Simulation summary

Q: What does Stillinger-Weber (force field) give for ordered Hg0.5Zn0.5S [P3m1, No. 156]?
A: The lowest optical phonon at the zone centre (negative if imaginary) is 18.83 cm⁻¹.

Q: What does DFT (r2SCAN) give for Sc3AlIn2N6 [P31m] (on the lattice of Ga3AlIn2N6) (remark: doubtful)?
A: The hole mass (harmonic mean over directions) is 1.637 m_e.

Q: What does DFT (LDA) give for MgZnO2 [P-4m2] (-3% biaxial strain in the (001) plane)?
A: The energy relative to the unstrained cell is 7.343 meV/atom and the mean in-plane stress, positive in tension is -3.475 GPa.

Q: What does HSE06@PBE give for magnesium dibromide [R-3m, No. 166]?
A: The calculated smallest direct gap is 5.574 eV.
As measured, MgBr2 (P-3m1) has a band gap of 8.2 eV.

Q: What does PET-OMat-S (machine-learned potential) give for ilmenite sodium metaantimonate (+0.5% isotropic strain within the (0001) plane)?
A: The volume is 13.7 Å³ per atom.
Measurements on unstrained NaSbO3 (R-3) find a volume of 12.92 Å³/atom (diffraction).

Task: estimate the DFT-PBEsol result for Cs2SnBr3I3 [Fmm2] (+3% shear strain between [001] and [010]) (remark: doubtful: the gap is so narrow that the bands may be inverted).
Answer: electron effective mass 0.23 electron masses

Task: estimate the PBEsol+D3(BJ) result for NaGe5 [P-42_1m, No. 113].
Answer: density of states within about 0.4 eV of the Fermi level 0.201 states/eV per atom

Q: What does SevenNet-l3i5 (machine-learned potential) give for In3Te2S [P-3m1, No. 164]?
A: The volume is 28.0 Å³ per atom.

Q: What does PET-OMat-S (machine-learned potential) give for CoSe [P63/mmc] (at 2 GPa)?
A: The volume is 14.5 Å³ per atom.
Measurements on CoSe (P63/mmc) at ambient pressure find a volume of 15.12 Å³/atom (diffraction).

Q: What does hybrid DFT (HSE06) give for a 2D sheet of ordered GeS1.5Se0.5 (remark: doubtful: the step to a band edge, which was taken from another method's bands, may not hold here)?
A: The ionization energy is 6.30 eV.

Q: What does MS2 give for thallium lead triiodide [Pm-3m, No. 221]?
A: The electron effective mass is 0.15 electron masses.

Task: estimate the DFT-PBEsol result for YAuOS [P3m1, No. 156].
Answer: density 6.236 g/cm³, mean distance to the nearest neighbour 2.170 Å, lattice constant a 4.779 Å, lattice constant c 4.496 Å and mean distance from the Au site to its 2 nearest neighbours 2.248 Å